Calculated properties

| compound | space group | case | functional | remark | result | observed |
|---|---|---|---|---|---|---|
| ScAl5N6 | P3m1, trigonal | - | GW (G0W0@PBE) | - | theoretical direct band gap 4.516 eV | - |
| ordered AlP0.25As0.75 | Amm2, orthorhombic | at the lattice parameters of Ga4PAs3 | LDA | - | theoretical electronic band gap 1.31 eV | - |
| BaAl2HfO6 | R32, rhombohedral | at a pressure of 4.5 GPa | PBE | - | a-axis lattice constant 5.351 Å; unit-cell parameter c 13.14 Å; D_calc 7.118 g/cm³; mean nearest-neighbour distance 1.998 Å; ⟨d_NN⟩ (Hf site, 3-fold coordination) 2.054 Å | - |
| MgAl3 | Cmmm, orthorhombic | - | PET-OMat-S (machine-learned potential) | - | shear modulus (VRH average) 27.42 GPa; polycrystalline Young's modulus (Hill) 71.05 GPa; Poisson's ratio (Hill) 0.295; longitudinal sound velocity v_l (polycrystalline) 6.203 km/s; polycrystalline shear wave velocity 3.342 km/s; θ_D from the mean sound velocity 425.4 K | - |
| MnCoNi2 | Pmmm | -0.8% biaxial strain in the (001) plane | LDA | not the ground state | net magnetic moment μ 0.83 Bohr magnetons per atom | - |
| cubic perovskite KZnF3 | - | - | PBEsol | - | min. optical phonon freq. at Γ (imag. as negative) 120.2 1/cm; mean high-frequency relative permittivity 2.404; polarization-averaged long-wavelength refractive index 1.550; optical birefringence (extraordinary minus ordinary) 0.000 | electronic permittivity 2.17 (single crystal, infrared reflectivity at room temperature), refractive index 1.53 (at 589 nm) |
| ZrC | P63mc, hexagonal | input structure: variant 2 in space group P63mc | PBE | - | theoretical electronic band gap 0.55 eV | - |
| RuCoIrSi6 | I4mm | - | PET-OMat-S (machine-learned potential) | - | shear modulus (VRH average) 38.50 GPa; polycrystalline Young's modulus (Hill) 107.0 GPa; C11 206.1 GPa; C12 112.6 GPa; C13 160.4 GPa; C33 201.7 GPa | - |
| MgZnSSe | P3m1, trigonal | +3% biaxial strain parallel to (0001), zero out-of-plane strain | PBE | without LO-TO splitting | highest optical phonon frequency at Γ 308 1/cm | - |
| Ag2CuSn | Pm, monoclinic | - | PBE | doubtful: it includes the strain energy of another functional's geometry | ΔE_f 0.06 eV atom⁻¹ | - |
| RuMoCN | P63mc, hexagonal | - | revTPSS | doubtful: it includes the strain energy of another functional's geometry | ΔE_f 0.20 eV atom⁻¹ | - |
| ordered Sn0.5Ge0.5 | Cm, monoclinic | biaxial ε_∥ = +0.5%, (001) plane | PET-OMat-S (machine-learned potential) | - | strain energy per atom 0.226 meV/atom; mean biaxial stress (tension positive) 0.305 GPa | - |
| InAlAsSb | Pmm2 | on the lattice of InAlPSb | PET-OMat-S (machine-learned potential) | - | bulk modulus B_0 63 GPa | - |
| CuGaSSe | Cc, monoclinic | - | PBEsol | - | maximum distance from Ga to its first-shell neighbors 2.421 Å | - |
| MnRh | Pm-3m, cubic | - | PBEsol | - | average DOS within approximately ±0.2 eV of the Fermi level 0.771 states/eV per atom; spin polarization around the Fermi energy 75.87 %; highest spin magnetic moment among all atomic sites 3.311 Bohr magnetons | MnRh (tetragonal CuAu (L1_0) type, P4/mmm): ordered moment 2.3 μB (for Mn, 77 K, neutron diffraction) |
| moncheite (PtTe2) | - | - | rev-vdW-DF2 | - | V/N 25.1 Å^3/atom | volume 24.43 Å³/atom (diffraction) |